First-principles data

According to DFT-HSE06, monoclinic Mg$_7$BeC$_{16}$ (Cm) (small pair separation) has a shortest distance between the two Be atoms of 2.802 Å. At the AM05 level, hexagonal NbS (niobium monosulfide) (P$\bar{6}$m2) shows a density of states within about 0.4 eV of the Fermi level of 0.576 states/eV per atom. According to vdW-DF-cx, substitutional Mo on the Cr site in monoclinic CrAl$_5$ (C2/c) (1 out of 6) (remark: doubtful: it includes the strain energy of another functional's geometry) has a substitution energy of -0.81 eV. According to DFT-r2SCAN, substitutional Rh on the Fe site in tetragonal AgFe$_2$GaTe$_4$ (I$\bar{4}$2m) (1 out of 8) (remark: doubtful: the moment doesn't fit the electron count, so bands are partly filled on this k-mesh) has a net spin moment of the cell of 1.105 μB and a largest spin moment on one atom of 3.355 μB. According to DFT-r2SCAN, a (110) film of CoV (approx. thickness 10 Å, Fe instead of the outermost Co) (remark: doubtful) has a work function of 4.53 eV. According to SG4, rhombohedral Sr$_4$Zn$_3$HgO$_8$ (R$\bar{3}$m) has a volume of 19.1 Å³ per atom. At the DFT-r2SCAN level, hexagonal Sr$_2$Au$_3$Al$_6$ (P$\bar{6}$2m) shows a density of states within about 0.4 eV of the Fermi level of 0.402 states/eV per atom. According to DFT-HSE06, substitutional Hg on the Tl site in a sheet of CaTlI$_3$ (1 out of 6) has a computed widest gap near the Fermi level of 2.065 eV, a computed gap between filled and empty levels of 1.006 eV, a net spin moment of the cell of 1 μB and a largest spin moment on one atom of 0.395 μB. At the DFT-HSE06 level, NiAs-type SnCu (P63/mmc) shows a density of states within about 0.4 eV of the Fermi level of 0.292 states/eV per atom. According to PBEsol+DMFT, tetragonal Zr$_5$RuFe$_4$ (P4/mmm) has a largest lasting moment of a d shell in the paramagnet of 0.298 μB, a largest instantaneous moment of a d shell of 1.700 μB and a mass enhancement of the quasiparticles of 1.410. According to DFT-PBEsol, trigonal Ti$_6$Pb$_2$O (P$\bar{3}$m1) has a volume of 16.1 Å³ per atom. At the rev-vdW-DF2 level, a neutral missing Te atom in tetragonal Y$_2$O$_2$Te (yttrium oxytelluride) (I4/mmm) (periodic cell with 25 atoms) shows a computed widest gap near the Fermi level of 1.687 eV and a computed gap between filled and empty levels of 0.000 eV. At the r2SCAN+SOC level, the (10$\bar{1}$0) facet of hexagonal Pd$_6$SiSb$_2$ (P$\bar{6}$2m) (film 12.1 angstroms in thickness) shows a density of states within about 0.2 eV of the Fermi level of 0.218 states/eV per atom. Measurements on NbNi3 (Pmmn) find a formation enthalpy of -0.33 eV per atom (give or take 0.049, by calorimetry). At the r2SCAN+rVV10 level, hexagonal NbNi$_3$ (P6$_3$/mmc) (remark: doubtful: it includes the strain energy of another functional's geometry) shows a formation energy of -0.24 eV per atom. According to GLLB-SC, a sheet of monoclinic WSSe (Pm) (1 ML) has an electron effective mass of 0.34 electron masses. At the DFT-PBEsol level, substitutional Te on the I site (site 2 of 2) in monoclinic EuLaI$_4$ (C2/c) (1 out of 16) shows a substitution energy of -0.09 eV.